DFT results

compound, space group, system, method, remark, result, experiment
Ca2IrPt3, R-3m, -, AM05, -, density of states within about 0.2 eV of the Fermi level 0.415 states/eV per atom, -
HfZr2Ru3, P4/mmm, -1.5% uniaxial strain along [001], AM05, -, "density of states within about 0.2 eV of the Fermi level 0.291 states/eV per atom; energy relative to the unstrained cell 3.951 meV/atom; uniaxial stress, positive in tension -4.953 GPa", -
La2YO3, "P-3m1, #164", -, HSEsol+SOC, -, density of states within about 0.2 eV of the Fermi level 0.410 states/eV per atom, -
Sb3AlN3As, Pm, -, DFT-r2SCAN, -, density of states within about 0.2 eV of the Fermi level 0.227 states/eV per atom, -
V5Al, "Cmmm, #65", -, TM, -, density of states within about 0.2 eV of the Fermi level 0.959 states/eV per atom, -
Ru3P2, "P-3m1, #164", -, rSCAN, -, density of states within about 0.2 eV of the Fermi level 0.469 states/eV per atom, -
MoAs, "P-6m2, #187", -, DFT-HSE06, -, density of states within about 0.2 eV of the Fermi level 0.322 states/eV per atom; mean Fermi velocity 7.172 10⁵ m/s, -
AgPt2Ga, "I4/mmm, #139", -, DFT-HSE06, -, density of states within about 0.2 eV of the Fermi level 0.204 states/eV per atom; mean Fermi velocity 12.35 10⁵ m/s, -
LaFe2Ga2, "I4/mmm, #139", -, optPBE-vdW, -, density of states within about 0.2 eV of the Fermi level 0.695 states/eV per atom; spin polarisation near the Fermi level -10.62 %; largest spin moment on one atom 1.997 μB, -
In, R-3m, -, DFT-HSE06, -, density of states within about 0.2 eV of the Fermi level 0.430 states/eV per atom, -
Mo3Au2, "I4/mmm, #139", same cell size and shape as Ta3Au2, DFT-HSE06, -, density of states within about 0.2 eV of the Fermi level 0.452 states/eV per atom, -
MoCo2, "Cmcm, #63", 15 GPa, r2SCAN+rVV10+SOC, -, density of states within about 0.2 eV of the Fermi level 0.950 states/eV per atom, -
TaTiSi4, "Cm, #8", -, WC, -, density of states within about 0.2 eV of the Fermi level 0.440 states/eV per atom, -
γ′-Ni3Al, "Pm-3m, #221", "biaxial ε_∥ = -0.8%, (001) plane", WC, -, density of states within about 0.2 eV of the Fermi level 1.087 states/eV per atom; mean Fermi velocity 2.167 10⁵ m/s; spin polarisation near the Fermi level -15.96 %; largest spin moment on one atom 0.137 μB, "unstrained Ni3Al (cubic Cu3Au type (L1_2), Pm-3m): ordered moment = 0.075 μB (for Ni, magnetisation)"
MgSc2Pd3, "P4/mmm, #123", [110] axis strained uniaxially by +3.6%, TPSS, doubtful, density of states within about 0.2 eV of the Fermi level 0.509 states/eV per atom, -
CaCu2Ga3, "P6/mmm, #191", -, DFT-PBEsol, -, density of states within about 0.2 eV of the Fermi level 0.250 states/eV per atom; shear modulus (Hill average) 55.19 GPa; Young's modulus (Hill average) 136.3 GPa; elastic constant C11 143.5 GPa; elastic constant C12 48.56 GPa; elastic constant C13 48.64 GPa, -